{"formula": "HfIn₂Br₂I₄", "sg": "C2/m, No. 12", "xc": "DFT-PBEsol", "V/N [Å^3/atom]": 35.6}
{"formula": "NiAs-type TiSe", "sg": "P63/mmc", "case": "+2% biaxial strain in the (11-20) plane", "experiment": "unstrained TiSe (P63/mmc): volume = 17.06 Å³/atom (diffraction)", "xc": "vdW-DF3-opt1", "V/N [Å^3/atom]": 17.1}
{"formula": "ordered Mg₀.₇₅Cd₀.₂₅O", "sg": "R3̄m, No. 166", "xc": "DFT-r2SCAN", "V/N [Å^3/atom]": 10.2}
{"formula": "ordered Mg₀.₂Hg₀.₈S₀.₂Te₀.₈", "sg": "Imm2, No. 44", "case": "-2% uniaxial deformation along [001]", "xc": "MACE-MPA-0 (machine-learned potential)", "V/N [Å^3/atom]": 34.2}
{"formula": "Cd5SeTe4", "sg": "R3m", "case": "-1% biaxial strain in the (0001) plane", "xc": "DFT-r2SCAN", "V/N [Å^3/atom]": 33.5}
{"formula": "Bi5SbO8S", "sg": "P1", "xc": "DFT-r2SCAN", "V/N [Å^3/atom]": 19.0}
{"formula": "SnInAgZr", "sg": "Pmmm, No. 47", "xc": "r2SCAN+SOC", "V/N [Å^3/atom]": 21.0}
{"formula": "TiMo₂Si₃", "sg": "Amm2, No. 38", "xc": "rev-vdW-DF2", "V/N [Å^3/atom]": 14.3}